DFT results

HSE06@PBE gives a neutral H vacancy defect (Vac_H) (next to 1 P) in FH4P (space group No. 186) (supercell of 36 atoms) a theoretical gap between filled and empty levels of 3.279 eV, a net spin moment of the cell of 1 μB and a largest spin moment on one atom of 0.353 μB. DFT (PBEsol) predicts that the (111) surface of Ni (space group Fm-3m) (6.0 Å film) has a work function of 5.19 eV. Experimentally, it has a work function of 5.2 eV ((111) face). r2SCAN meta-GGA gives Y3TaO7 (space group Cmcm) a density of 6.445 g/cm³, a mean distance to the nearest neighbour of 2.088 Å, a lattice constant a of 10.55 Å, a lattice constant b of 7.314 Å, a lattice constant c of 7.472 Å and a mean distance from Y to its 4 nearest neighbours of 2.284 Å. DFT (PBEsol) predicts that ordered In0.8Ga0.2As0.8Sb0.2 (space group No. 8) has a lattice constant a of 7.471 Å, a lattice constant b of 4.314 Å and a lattice constant c of 17.76 Å. r2SCAN meta-GGA predicts that a neutral Bi vacancy (site 2 of 2) in GeBi4Te7 (space group P-3m1) (36-atom cell) (remark: doubtful: the moment doesn't fit the electron count, so bands are partly filled on this k-mesh) has a net spin moment of the cell of 2.555 μB and a largest spin moment on one atom of 0.275 μB. DFT (PBEsol) gives a neutral In vacancy in InGaPAs (space group R3m) (28-atom cell) (remark: doubtful: the moment doesn't fit the electron count, so bands are partly filled on this k-mesh) a net spin moment of the cell of 0.590 μB and a largest spin moment on one atom of 0.072 μB. HSE06 hybrid DFT predicts that a (001) slab of MoSi6W2 (space group No. 21) (film thickness 19.8 Å) has a theoretical band gap of 0.00 eV. PBE+D3(BJ) predicts that N on the O site (N_O) in orthorhombic mercury oxide (1 of 16 replaced) has a theoretical widest gap near the Fermi level of 0.759 eV and a theoretical gap between filled and empty levels of 0.759 eV. In the lab, undoped HgO (Pnma) shows a band gap of 1.9 eV (powder). DFT (PBE) gives a film, in (111) orientation, of elemental iron (thickness of about 8 Å, with substitution of the outermost Fe by Co) a density of states within about 0.2 eV of the Fermi level of 1.653 states/eV per atom, a spin polarisation near the Fermi level of -17.94 % and a largest spin moment on one atom of 1.651 μB. DFT (PBE) gives Zr2Ga (space group I4/mcm) a density of states within about 0.4 eV of the Fermi level of 0.999 states/eV per atom. WC predicts that GeNi3PtSi3 (space group No. 6) has a density of states within about 0.4 eV of the Fermi level of 0.322 states/eV per atom. DFT (PBE) predicts that Cu3In2AlO6 (space group C2/m) has a volume of 12.8 Å³ per atom. PET-OMAD-S+D3(BJ) (machine-learned potential) gives an isolated sheet of ordered Hf0.5Zr0.5S2 (space group No. 10) (1-layer) a formation energy of -1.55 eV per atom. HSE06@PBE predicts that AlGeO8SiTa (space group No. 119) has a theoretical band gap of 5.83 eV. HSEsol predicts that a (111) slab of vacancy-ordered double perovskite rubidium hexachloropalladate(IV) (space group No. 225) (film thickness 22.8 Å) has a theoretical smallest direct gap of 2.415 eV. PBE+D3 predicts that a neutral Ba vacancy defect (Vac_Ba) in barium tin oxide (space group No. 65) (biaxial ε∥ = -1.2% on (110), 30 atoms/cell) has a net spin moment of the cell of 1.972 μB and a largest spin moment on one atom of 0.159 μB. DFT (PBEsol) predicts that a (001) slab of lithium iron dioxide (space group No. 141) (film thickness 6.1 Å) has a surface energy of 0.67 J/m². DFT (PBE) predicts that a neutral Mg vacancy defect (Vac_Mg) in H3LiMg (space group No. 161) (supercell of 70 atoms) has a mean outward shift of the defect site's first shell of neighbours of 0.124 Å and a largest shift of a host atom of 0.398 Å. MACE-MPA-0 (machine-learned potential) predicts that the neutral H interstitial (H_i) in Mg6S7Zn (space group No. 166) (42-atom cell, chemical potentials of the pure elements) has a formation energy of 1.36 eV. HSE06 hybrid DFT gives an isolated sheet of bismuth(III) telluride an electron affinity of 4.43 eV. PBE+D3(BJ) predicts that an isolated sheet of Hg2IP (space group No. 160) (1-layer) (remark: doubtful) has a work function of 3.98 eV. DFT (PBEsol) predicts that Cd2Mg3S3Se3Zn (space group No. 157) has a formation energy of -0.98 eV per atom. r2SCAN meta-GGA predicts that Al7MnZr4 (space group No. 38) has a density of states within about 0.4 eV of the Fermi level of 0.558 states/eV per atom, a spin polarisation near the Fermi level of 3.44 % and a largest spin moment on one atom of 3.345 μB. r2SCAN meta-GGA gives a (110) slab of lanthanum aluminum germanide (space group No. 109) (film thickness 7.6 Å) a theoretical band gap of 0.00 eV. In experiments on bulk LaAlGe (body-centred tetragonal, LaPtSi type, I41md), the band gap is 0 eV (metallic, no gap).